Task: estimate the GGA-PBE result for Ni₂Ca₂Ge in #43.
Answer: cell volume per atom 19 A^3/atom

Task: estimate the EAM (force field) result for AgAuPd₂ in #12 (at 10 GPa).
Answer: cell volume per atom 15 A^3/atom

Task: estimate the GGA-PBEsol result for NiSi in #194 (relaxed from the NiAs structure type).
Answer: cell volume per atom 12 A^3/atom
As measured, NiSi (Pnma) has a volume of 12.10 Å³/atom (diffraction).

Q: What does GGA-PBEsol give for Cr₃WO₈ in #65 (-1.6% (001) biaxial strain)?
A: The cell volume per atom is 10 A^3/atom.

Q: What does GGA-PBEsol give for α-NaOH?
A: The cell volume per atom is 10 A^3/atom.
In the lab, NaOH (P21/m) shows a volume of 10.98 Å³/atom (diffraction).

Q: What does GGA-PBE give for AlCuPt₂ in #123 (+1.5% [110] uniaxial strain)?
A: The cell volume per atom is 14 A^3/atom.

Q: What does AM05 give for PbSi₂Ge₃ in #119?
A: The cell volume per atom is 25 A^3/atom.

Task: estimate the GGA-PBE result for Ti₂AlLiO₆ in #123.
Answer: cell volume per atom 11 A^3/atom

Q: What does GGA-PBEsol give for SnSi₄C₃Ge₂ in #160 (at 4.5 GPa)?
A: The cell volume per atom is 15 A^3/atom.

Q: What does GGA-PBEsol give for Bi₂Ag₂Au in #64 (+2.4% (100) biaxial strain)?
A: The cell volume per atom is 23 A^3/atom.

Q: What does MACE-MPA-0 (machine-learned potential) give for HfTiN2 in Pmmn?
A: The cell volume per atom is 11 A^3/atom.

Q: What does PBE+D3(BJ) give for GeS₂ in #137 (-3% (001) biaxial strain)?
A: The cell volume per atom is 21 A^3/atom.
As measured, unstrained GeS2 (I-42d) has a volume of 22.88 Å³/atom (diffraction).

Task: estimate the LDA result for wurtzite GaAs (+3.6% [11-20] uniaxial strain).
Answer: cell volume per atom 23 A^3/atom
In the lab, unstrained GaAs (F-43m) shows a volume of 22.59 Å³/atom (diffraction).

Task: estimate the MACE-MPA-0+D3(BJ) (machine-learned potential) result for Ga₃ScMg₂O₈ in #8 (+1.5% (001) biaxial strain).
Answer: cell volume per atom 11 A^3/atom

Task: estimate the GGA-PBEsol result for rutile VO2 in P42/mnm.
Answer: cell volume per atom 10 A^3/atom
Experiment gives it a volume of 9.77 Å³/atom (diffraction).

Q: What does LDA give for KI in Fm-3m?
A: The cell volume per atom is 40 A^3/atom.
When KI (Fm-3m) is measured, the volume is 44.09 Å³/atom (diffraction).

Task: estimate the GGA-PBEsol result for Y3GaAl4O12 in R3.
Answer: cell volume per atom 10 A^3/atom

Q: What does rev-vdW-DF2 give for PbSrAsI in #25?
A: The cell volume per atom is 47 A^3/atom.

Task: estimate the GGA-PBEsol result for CrNbO4 in Cmmm.
Answer: cell volume per atom 11 A^3/atom

Task: estimate the vdW-DF-C09 result for SnSeTe in #186 (at 0.5 GPa).
Answer: cell volume per atom 28 A^3/atom

Q: What does rigid-ion Morse (force field) give for rutile-type ZrO₂ in #136?
A: The cell volume per atom is 13 A^3/atom.
When ZrO2 (P21/c) is measured, the volume is 11.88 Å³/atom (diffraction).

Q: What does SevenNet-0 (machine-learned potential) give for HfO₂ in #29?
A: The cell volume per atom is 11 A^3/atom.
As measured, HfO2 (P21/c) has a volume of 11.53 Å³/atom (diffraction).

Task: estimate the GGA-PBEsol result for cubic perovskite PbRbBr₃.
Answer: cell volume per atom 40 A^3/atom

Q: What does PET-OMat-S (machine-learned potential) give for rock-salt VN in Fm-3m?
A: The cell volume per atom is 9 A^3/atom.
In the lab, it shows a volume of 8.77 Å³/atom (diffraction).

Task: estimate the PET-MAD-S 1.6 (machine-learned potential) result for GaBAsSb in #156 (remark: doubtful: it relaxed to a cell whose proportions differ from the given one's by over 8%).
Answer: cell volume per atom 21 A^3/atom

Q: What does GGA-PBEsol give for cubic SnSrO₃ in #221 (+2% [111] uniaxial strain)?
A: The cell volume per atom is 14 A^3/atom.
Experiment gives unstrained SnSrO3 (Pnma) a volume of 13.13 Å³/atom (diffraction).

Q: What does LDA give for PbSiF₆ in #148?
A: The cell volume per atom is 13 A^3/atom.

Q: What does GGA-PBE give for PbRe2O6 in R-3m?
A: The cell volume per atom is 14 A^3/atom.

Q: What does PET-MAD-S 1.6 (machine-learned potential) give for ordered Hf₀.₂₅Ti₀.₇₅Si in #6 (-3% (001) biaxial strain)?
A: The cell volume per atom is 15 A^3/atom.

Q: What does GGA-PBE give for VCo2Ge in Fm-3m?
A: The cell volume per atom is 12 A^3/atom.

Task: estimate the PBE+D3 result for CdSb in #61 (-1.5% (001) biaxial strain).
Answer: cell volume per atom 29 A^3/atom
Measurements on unstrained CdSb (Pbca) find a volume of 28.46 Å³/atom (diffraction).

Task: estimate the LDA result for ordered Sn₀.₂₅Ge₀.₇₅Te in #6.
Answer: cell volume per atom 27 A^3/atom